Simulation summary

When the Sc-Nb-Mn-Fe compound ScNbMnFe in #131 (biaxially strained by +3% in the (001) plane) is calculated with PBEsol, the atomic volume is 15 Å³/atom.
When C$_{16}$H$_6$S$_6$ in #15 (under 1 GPa) is calculated with r²SCAN+D3(BJ), the atomic volume is 12 Å³/atom. Experimentally, C16H6S6 (C2/c) at ambient pressure has a volume of 12.73 Å³/atom (160 K, diffraction).
When Sn3Ge4Si3 in Imm2 (-0.75% biaxial strain in the (001) plane) is calculated with PBEsol, the atomic volume is 25 Å³/atom.
We ran r²SCAN+D3(BJ) on CaCdTi4O8 in Amm2 and found that its atomic volume is 11 Å³/atom.
When ordered BaSi$_{0.5}$Ge$_{0.5}$Te$_3$ in #1 is calculated with PBEsol, the atomic volume is 35 Å³/atom.
We ran r²SCAN on the Os-Sn compound OsSn$_2$ in #140 (under uniaxial strain of +1.5% in the [100] direction) and found that its atomic volume is 20 Å³/atom.
We ran r²SCAN on zirconium nickel gallium antimonide (Zr$_2$Ni$_4$GaSb) in #164 (under uniaxial strain of -1% in the [1$\bar{1}$00] direction) and found that its atomic volume is 15 Å³/atom.
When Pb$_4$CdSe$_3$Te$_2$ in #166 is calculated with PBE0, the atomic volume is 30 Å³/atom.